AsMnNi (F-43m) by r2SCAN meta-GGA → largest atomic magnetic moment 3.74 μ_B, volume magnetization μ0M 1.06 T, abs((N_↑ − N_↓)/(N_↑ + N_↓)) at EF 81 %, FM stabilisation energy against the most favourable competing order 189 meV per magnetic atom
InORb(100) surface (C2/m) by r²SCAN+rVV10 → IE (semilocal DFT) 3.27 eV, CBM depth below vacuum (semi-local functional) 2.37 eV
Fe3GeZr2(10-13) surface (P6_3/mmc) by r2SCAN meta-GGA → E_surf 2.19 J/m²
hexagonal Li2O2(10-10) surface by r2SCAN meta-GGA → E_surf 0.71 J/m²
Pb11InSn4Te16 (Cm) by HSEsol → atomic volume 32.5 A^3/atom
AgCKO3 (Ibca) by r2SCAN meta-GGA → equilibrium crystal shape (ECS) elongation 1.92, degree of flatness of the equilibrium particle shape 1.11, Wulff area fraction of the main facet family 40 %, area-weighted mean surface energy from the Wulff construction 0.257 J/m², formation energy of a 5-nanometer particle -1.389 eV/atom, equilibrium morphology sphericity 0.78
Mg2N3Nb (Cmcm) by HSE06+D3 → computed energy gap 2.71 eV
MgO4SnZn (P4_122) by G0W0 from r²SCAN, before the exciton → computed fundamental gap from G0W0 without electron–hole interaction 4.74 eV
CuFe2Ni9(113) surface (P4/mmm) by r2SCAN meta-GGA → workfunction 4.96 eV
CoFeMnNi (F-43m) by r2SCAN meta-GGA → shear modulus G 101 GPa, Young's modulus 253 GPa; vs observed: CoFeMnNi (Fm-3m): shear modulus = 77 GPa (polycrystal)
O9Sb3Y(102) surface (P2_1/m) by r2SCAN meta-GGA → E_surf 1.40 J/m²
O40S7Sn8W (C2) by r²SCANh → computed energy gap 4.68 eV
AlCa2FO9Si2Ti (P1) by a hybrid's calculation of manganese's light (HSE06 ΔSCF on r²SCAN+U's structure, scaled to measurement) → photon energy of Mn(II) emission 2.026 eV
BeGeAs2 (I-42d) by TASK → computed min. direct gap minus Eg (TASK mGGA) 0.52 eV
AlSiTe (R-3m) by r²SCAN, without spin-orbit coupling, at 300 K → electron DOS mass 2.46 m_0, DOS effective mass md* for holes 0.79 m_0
Sc2AgGe2 (P4/mbm) by r2SCAN meta-GGA → magnetization M 0.00 Bohr magnetons per atom
SnYZn (P6_3/mmc) by r²SCAN+rVV10 → E_f -0.71 eV/atom
Cs2Li2P2Se6 (C2/m) by r2SCAN meta-GGA → E_f -0.92 eV/atom
N2SnZr3(20-23) surface (P6_3/mmc) by r2SCAN meta-GGA → E_surf 1.64 J/m²
F6Se (R-3) by optB86b-vdW → atomic volume 13.9 A^3/atom
melilite-type O7Si2Sr2Zn by an estimate of Ce³⁺'s light (r²SCAN+U ΔSCF and a learned potential's force constants) → estimated Ce³⁺ Stokes shift 0.19 eV, estimated FWHM of each of the two Ce³⁺ emission bands at 300 K 178 meV
chalcopyrite InLiSe2 by r2SCAN meta-GGA → shear modulus G 15 GPa, Young's modulus 39 GPa
Mg3P2 (P-3m1) by HSE06 hybrid DFT → computed energy gap 1.85 eV; vs observed: Mg3P2 (Ia-3): band gap = 1.6 eV (approximate value)
Ge53Ru (F-43m) by r2SCAN meta-GGA → E_f 0.02 eV/atom
Cr11Si24Sb (F222) by r²SCANh → magnetization M 0.03 Bohr magnetons per atom
In3NbTi4(100) surface (I4/mmm) by r2SCAN meta-GGA → workfunction 4.53 eV
LiPSr (P6_3/mmc) by HSE06 hybrid DFT → computed energy gap 2.07 eV
B3Nb2(010) surface (Cmcm) by the study of adsorption in HSE06+D4 (starting from r²SCAN's structures) → E_ads(H) from HSE06+D4 -1.05 eV
Nb3S2Se4 (C2/m) by r²SCAN+rVV10 → atomic volume 21.3 A^3/atom
Hf2PZr(110) surface (P4_2/n), slab: large by RPBE → RPBE adsorption energy of H -0.907 eV
KO8P3(100) surface (Pnma) by r2SCAN meta-GGA → ionisation energy 5.95 eV
HoRhSb (Pnma) by r2SCAN meta-GGA → E_f -1.12 eV/atom